compound & space group & case & measured & functional & volume [Å³ per atom] \\
\hline
tetragonal La2CoNiC & P4/mmm & - & - & r2SCAN & 19.8 \\
IrSn$_4$ & P3$_1$21, No. 152 & - & IrSn4 (I41/acd): volume 22.66 Å³/atom (diffraction) & r2SCAN & 23.3 \\
CaCoNi$_2$Ga$_4$ & R$\bar{3}$m, No. 166 & (10$\bar{1}$0) in-plane biaxial strain of -1.5% & - & PBEsol & 15.1 \\
TaVB$_4$ & Pmma, No. 51 & - & - & r2SCAN+rVV10 & 8.5 \\